First-principles data

ceria (CeO2) (space group Fm-3m, No. 225) | rev-vdW-DF2 | cell volume per atom: 13.4 Å³/atom; vs experimental value: volume 13.19 Å³/atom (295 K, diffraction)
half-Heusler MnNiSb (space group F-43m, No. 216) | HSEsol | cell volume per atom: 16.8 Å³/atom; vs experimental value: volume 17.16 Å³/atom (diffraction)
gamma-indium monoselenide (space group R3m, No. 160) | rVV10 | cell volume per atom: 30.8 Å³/atom
full-Heusler Co2MnSn | PET-OMat (a learned potential that was trained on PBE), at its own relaxed structure and not DFT's | cell volume per atom: 13.4 Å³/atom; vs experimental value: volume 13.57 Å³/atom (diffraction)
hexagonal Cs2W3O9(TeO3) (space group P6_3, No. 173) | HSE06+D3 | cell volume per atom: 15.7 Å³/atom; vs experimental value: volume 16.03 Å³/atom (296 K, diffraction)
orthorhombic BaFeF4 (space group Cmc2_1, No. 36) | DFT-PBEsol | cell volume per atom: 14.8 Å³/atom; vs experimental value: volume 15.33 Å³/atom (diffraction)
marcasite iron ditelluride | r²SCAN0 | cell volume per atom: 24.5 Å³/atom; vs experimental value: volume 21.44 Å³/atom (diffraction)
HoN (space group Fm-3m) | DFT-PBEsol | cell volume per atom: 14.0 Å³/atom; vs experimental value: volume 14.44 Å³/atom (diffraction)
tetragonal Zr2Ga (space group I4/mcm, No. 140) | r²SCAN0 | cell volume per atom: 20.3 Å³/atom; vs experimental value: volume 20.39 Å³/atom (diffraction)
C14 ScMn2 | revPBE | cell volume per atom: 14.9 Å³/atom
cubic uranium trisilicide (space group Pm-3m, No. 221) | RPBE | cell volume per atom: 16.5 Å³/atom; vs experimental value: volume 16.44 Å³/atom (diffraction)
Ba2BiInS5 (space group Cmc21) | optB88-vdW | cell volume per atom: 27.5 Å³/atom; vs experimental value: volume 27.36 Å³/atom (293 K, diffraction)
orthorhombic SiS2 (space group Ibam) | PET-OMATPES (a learned potential that was trained on r²SCAN), at its own relaxed structure and not DFT's | cell volume per atom: 26.5 Å³/atom; vs experimental value: volume 24.65 Å³/atom (diffraction)
orthorhombic bismuth selenoiodide (space group Pnma, No. 62) | HSEsol | cell volume per atom: 32.4 Å³/atom; vs experimental value: volume 32.34 Å³/atom (293 K, diffraction)
KOH (space group P21/c) | PET-MAD (a learned potential that was trained on r²SCAN), at its own relaxed structure and not DFT's | cell volume per atom: 13.6 Å³/atom; vs experimental value: volume 14.04 Å³/atom (diffraction)
vacancy-ordered double perovskite Rb2SnBr6 (space group Fm-3m) | AM05 | cell volume per atom: 36.2 Å³/atom
B2 cesium bromide | DFT-HSE06 | cell volume per atom: 40.9 Å³/atom
orthorhombic CsSmCdSe3 (space group Cmcm, No. 63) | revPBE | cell volume per atom: 35.6 Å³/atom; vs experimental value: volume 31.66 Å³/atom (153 K, diffraction)
β1-trinickel silicide | optB86b-vdW | cell volume per atom: 10.6 Å³/atom
trigonal CsTa3O6(SeO3)2 (space group P-3m1, No. 164) | DFT-HSE06 | cell volume per atom: 16.1 Å³/atom; vs experimental value: volume 15.47 Å³/atom (293 K, diffraction)
monoclinic NaSmP2S6 (space group P2_1/c, No. 14) | HSE06+D3 | cell volume per atom: 20.7 Å³/atom; vs experimental value: volume 21.80 Å³/atom (diffraction)
clathrate-I Ba4Cu3Ge20 | DFT-HSE06 | cell volume per atom: 22.8 Å³/atom; vs experimental value: volume 22.53 Å³/atom (diffraction)
β-gallium(II) sulfide | DFT-PBE | cell volume per atom: 25.4 Å³/atom; vs experimental value: volume 21.57 Å³/atom (diffraction)
B2 PdIn | rVV10 | cell volume per atom: 18.5 Å³/atom